LiScZrO4 (P2/c)
functional: HSE06
theoretical direct band gap: 5.78 eV

Rb3LuF6 (Fm-3m)
functional: r2SCAN
theoretical band gap Eg: 5.4 eV

Be3BaLiF9 (R3)
functional: r2SCAN
mean atomic volume: 14 Å³ per atom

TiCsF4 (Pmna)
functional: r2SCAN+U
net magnetic moment μ: 0.0 μB per atom

C4N4Se (C2/c)
functional: r2SCAN+D4
calculated density: 2.01 g/cc
energy above the lowest-energy combination of other phases: 551 meV/atom

EuTlCl3 (R-3c)
functional: r2SCAN+rVV10
mean atomic volume: 31 Å³ per atom

SBr4Cl2 (P1)
functional: r2SCAN+rVV10
mean atomic volume: 30 Å³ per atom

NaSb3F10 (Cm)
functional: r2SCAN+D3
E_form: -2.5 eV per atom

Mn2CuSe3 (Cmc21)
functional: r2SCAN+rVV10
mean atomic volume: 23 Å³ per atom

V3Cr2O6 (C2)
functional: r2SCAN+U
mean atomic volume: 10 Å³ per atom

Cd3Sm (P63/mmc)
functional: r2SCAN
E_form: -0.3 eV per atom

LaK2IO6 (Fm-3m)
functional: PBE
E_form: -1.7 eV per atom

IrBa2H5 (Pmn21)
functional: r2SCAN
theoretical band gap Eg: 0.8 eV

ZnZr2B2 (P-6m2)
functional: PBE
E_form: -0.6 eV per atom

VRuO4 (I41md)
functional: r2SCAN
mean atomic volume: 10 Å³ per atom

InLiI2 (I4/mcm)
functional: HSE06
theoretical band gap Eg: 1.1 eV

Pd2MnF6 (P21/c)
functional: r2SCAN+U
maximum local moment m_max: 4.23 μB
saturation magnetization: 0.00 T
ferromagnetic stabilization energy relative to the lowest competing magnetic order: -89 meV per magnetic atom

Fe2CaS4 (C2/c)
functional: r2SCAN
calculated density: 2.83 g/cc
energy above the lowest-energy combination of other phases: 76 meV/atom
E_coh per atom: 4.33 eV per atom

Ba2RaPo3O9 (P-3m1)
functional: HSE06
mean atomic volume: 17 Å³ per atom

HSF (I-4)
functional: r2SCAN+D4
mean atomic volume: 15 Å³ per atom

Er2NiSb2 (P-4m2)
functional: r2SCAN
calculated density: 8.81 g/cc
energy above the lowest-energy combination of other phases: 11 meV/atom
total DOS at the Fermi energy: 0.11 per eV per atom

Ba2ThS6 (P42/nmc)
functional: PBE
mean atomic volume: 28 Å³ per atom
lab value: volume = 26.68 Å³/atom (100 K, diffraction)

Ru2MnSb (Fm-3m)
functional: PBE
E_form: -0.1 eV per atom

Tb3ScS6 (R3)
functional: r2SCAN
remark: 4f levels left out
theoretical band gap Eg: 2.6 eV

Ni7Co (P4/mmm)
functional: PBE
E_form: 0.0 eV per atom

CaI2 (Fd-3m)
functional: r2SCAN+rVV10
E_form: -1.8 eV per atom
lab value: CaI2 (P-3m1): formation enthalpy = -535 kJ/mol (298 K)

FeNiRa2O6 (R-3m)
functional: r2SCAN
E_form: -2.0 eV per atom

Sb2O3 (Cmc21)
functional: HSE06
theoretical direct band gap: 3.85 eV
theoretical band gap including spin-orbit coupling: 3.84 eV
lab value: Sb2O3 (orthorhombic, Pccn): optical gap = 3.3 eV; Sb2O3 (senarmontite, Fd-3m): band gap = 4.2 eV

InCu4Lu (F-43m)
functional: PBE
calculated density: 9.71 g/cc
energy above the lowest-energy combination of other phases: -56 meV/atom
E_coh per atom: 3.71 eV per atom
total DOS at the Fermi energy: 0.11 per eV per atom

TlLiO (R-3m)
functional: r2SCAN+rVV10
mean atomic volume: 15 Å³ per atom

Fe2Ba2O5 (Cmcm)
functional: r2SCAN+U
net magnetic moment μ: 0.0 μB per atom

Be2H2O (I-4m2)
functional: r2SCAN
net magnetic moment μ: 0.0 μB per atom